Computed values

V2MoO5 (vanadium molybdenum oxide) (P2/c, No. 13) by r2SCAN+U (remark: the magnetic order is undecided) → magnetic moment per atom 0.00 Bohr magnetons per atom
Mn2CoAl (P42/mnm) by r²SCAN → magnetic moment per atom 0.00 Bohr magnetons per atom; vs measured: Mn2CoAl (F-43m): saturation moment per atom = 0.515 μB (polycrystal, 5 K, SQUID VSM magnetisation)
V-Co-Be compound VCo3Be2 (Cmmm, No. 65) by r²SCAN → largest local moment 0.68 μB, J_s 0.00 T, magnitude of the spin polarization at the Fermi level 0.00 %, FM stabilisation energy against the most favourable competing order -18 meV per magnetic atom
Sc2Rh5AlB2 (scandium rhodium aluminum boride) (P4/mbm, No. 127), compare: elements by LDA → volume V calculated within the local density approximation (LDA) 12.58 Å³/atom, E_f (LDA) -0.988 eV atom⁻¹
Ba5Zr2P3 (barium zirconium phosphide) (Imma, No. 74) by r²SCAN (remark: the magnetic order is undecided) → largest local moment 0.36 μB, J_s 0.00 T, magnitude of the spin polarization at the Fermi level 0.00 %, FM stabilisation energy against the most favourable competing order -1 meV per magnetic atom
As6Ga8GeTe(110) (F-43m, No. 216) by r²SCAN → ionization potential (IP) 5.03 eV
GaF (P4/nmm) by r2SCAN+U → computed E_g (direct) 2.12 eV
Ba2CrRuO6 (P63mc) by r²SCAN → mass per unit volume 6.60 g/cc, cohesive energy 5.44 eV atom⁻¹
BaCuFeO3 (barium copper iron oxide) (I4mm, No. 107) by r2SCAN+U → atomic volume 13.5 Å³/atom
VO (vanadium oxide) (Cmcm, No. 63) by r2SCAN+DMFT at 600 K → DMFT magnetic-ion character of the band-edge states (lesser of the two edge values, 0 if there is no gap or a broad band defines it) 92 %
MgO4SiV (Cmcm, No. 63) by r²SCAN → atomic volume 10.7 Å³/atom
Ta2NiC2 (tantalum nickel carbide) (I4/mmm, No. 139) by r²SCAN → modulus of rigidity (G) 172.4 GPa, Young's modulus 429 GPa